Calculated properties

orthorhombic BaCu4As2 (No. 65), biaxially strained by +2.4% in the (100) plane, cell otherwise fixed by hybrid DFT (HSE06) -> theoretical band gap 0.0 eV
rhombohedral MgY2Se4 (No. 166) by r2SCAN+D3(BJ) -> density 4.108 g/cm³, mean distance to the nearest neighbour 2.693 Å, lattice constant a 4.540 Å, lattice constant c 35.19 Å, mean distance from the Y site to its 4 nearest neighbours 2.703 Å
tetragonal Ti2W2N3 (No. 139) by PET-OMat-S (machine-learned potential) -> bulk modulus 304 GPa
tetragonal Fr2NbOF5 (No. 107), -1.5% [100] uniaxial strain by DFT (r2SCAN) -> volume 23 Å³ per atom
monoclinic MgAgInTe3 (No. 8) by hybrid DFT (HSE06) -> volume 34 Å³ per atom
orthorhombic Ta4ZrNbW2Co4 (No. 38), biaxially strained by +1.5% in the (001) plane, cell otherwise fixed by PET-OMAD-S (machine-learned potential) (remark: without LO-TO splitting) -> highest zone-center phonon frequency 282 cm⁻¹
Rb2Ag2SeTe (P-6m2) by PET-OMAD-S (machine-learned potential) -> volume 31 Å³ per atom
tetragonal Ti3RuRh2 (No. 123) by hybrid DFT (HSE06) -> theoretical band gap 0.0 eV
Sr4GeTeI2 (P2/m) by r2SCAN+rVV10 (remark: doubtful: it includes the strain energy of another functional's geometry) -> formation energy -1.6 eV per atom
monoclinic Zn4Hg2Se4TeS (No. 8) by DFT (r2SCAN) -> formation energy -0.6 eV per atom
ScAlN2 (P-3m1) by DFT (LDA) (remark: doubtful: it includes the strain energy of another functional's geometry) -> formation energy -1.9 eV per atom
hexagonal MnSe2 (No. 194) by SCAN (remark: not the ground state; doubtful: it includes the strain energy of another functional's geometry) -> formation energy -0.5 eV per atom [experiment: MnSe2 (Pa-3): formation enthalpy = -180.5 kJ/mol (single crystal, 298.15 K, recalculated from 630-760 K with estimated heat capacity, emf)]
trigonal CsGeO6I (No. 149) by hybrid DFT (HSE06) -> theoretical band gap 4.7 eV
tetragonal ZnIn2Se4 (No. 111) by DFT (r2SCAN) -> lowest optical phonon at the zone centre (negative if imaginary) 55.69 cm⁻¹
tetragonal Ba2Zn (No. 140) by OFR2 -> density of states within about 0.2 eV of the Fermi level 1.065 states/eV per atom
orthorhombic HfZrO4 (No. 31) by TM -> energy of mixing from HfO2 and ZrO2 in the Pnma structure 1.208 meV/atom
rhombohedral TiO2 (No. 160), in the MoO2 lattice by r2SCAN+D3(BJ) -> mean distance to the nearest neighbour 1.971 Å, mean distance from the Ti site to its 6 nearest neighbours 1.971 Å
CsYS2 (R-3m) by PBEsol+U -> theoretical smallest direct gap 2.518 eV
rhombohedral KIO3 (No. 161) by DFT (r2SCAN) -> theoretical band gap 3.3 eV [experiment: KIO3 (P1): optical gap = 4.02 eV (single crystal, 298 K, optical absorption edge)]
galena (PbS) (Fm-3m), +1.5% uniaxial strain along [110] by DFT (LDA) (remark: without LO-TO splitting) -> highest zone-center phonon frequency 95 cm⁻¹ [experiment: unstrained PbS (Fm-3m): highest zone-centre phonon = 65.04 cm⁻¹ (300 K, zone-centre TO phonon)]
monoclinic PbZn3Hg2S5Se (No. 8) by PET-MAD-S 1.6 (machine-learned potential) (remark: without LO-TO splitting) -> highest zone-center phonon frequency 334 cm⁻¹
orthorhombic BePbS2 (No. 26) by DFT-PBEsol (remark: doubtful) -> hole mass (harmonic mean over directions) 0.734 m_e
PdPt2Sb2 (R-3m) by r2SCAN-L (remark: doubtful: it includes the strain energy of another functional's geometry) -> formation energy -0.4 eV per atom
tetragonal YScIn2N4 (No. 123), +2.4% (001) biaxial strain by PET-OMAD-S (machine-learned potential) -> energy relative to the unstrained cell 13.56 meV/atom, mean in-plane stress, positive in tension 6.752 GPa